First-principles data

## orthorhombic IrFeZn6 [Pmm2]
DFT-PBEsol results
remark: not the ground state; without LO-TO splitting
ω_max(Γ): 247 cm⁻¹

## orthorhombic BaPbZr2O6 [Amm2]
DFT-PBEsol results
remark: without LO-TO splitting
ω_max(Γ): 765 cm⁻¹

## hexagonal ordered Si0.5Sn0.5 [P6_3mc], (0001) biaxial strain, ε = +2%
GFN1-xTB (tight binding) results
remark: without LO-TO splitting
ω_max(Γ): 344 cm⁻¹

## rhombohedral ScRhH6 [R-3m]
DFT-PBEsol results
remark: without LO-TO splitting
ω_max(Γ): 1995 cm⁻¹

## rhombohedral ordered LaAl0.5In0.5O3 [R-3]
SevenNet-0 (machine-learned potential) results
remark: without LO-TO splitting
ω_max(Γ): 668 cm⁻¹

## tetragonal Nb5WCo4 [P4/mmm]
DFT-HSE06 results
remark: without LO-TO splitting
ω_max(Γ): 253 cm⁻¹

## orthorhombic elemental chlorine [Cmce], 3 GPa
HSE06+D3 results
remark: without LO-TO splitting
ω_max(Γ): 551 cm⁻¹
observed: Cl (Cmce) at ambient pressure: highest zone-centre phonon = 540 cm⁻¹ (15 K, Raman spectroscopy)

## monoclinic Co2NiAg [P2_1/m]
DFT-PBEsol results
remark: without LO-TO splitting
ω_max(Γ): 280 cm⁻¹

## trigonal Ru3RhCo6 [P3m1]
MACE-MPA-0 (machine-learned potential) results
remark: without LO-TO splitting
ω_max(Γ): 256 cm⁻¹

## monoclinic ordered Mg0.5Zn0.25Cd0.25O [C2/m]
MACE-MPA-0 (machine-learned potential) results
remark: without LO-TO splitting
ω_max(Γ): 515 cm⁻¹

## rhombohedral Pd4ZnO8 [R-3m]
CHGNet 0.3.0 (machine-learned potential) results
remark: without LO-TO splitting
ω_max(Γ): 455 cm⁻¹

## trigonal Hf3Se2Te4 [P-3m1]
optB88-vdW results
remark: without LO-TO splitting
ω_max(Γ): 206 cm⁻¹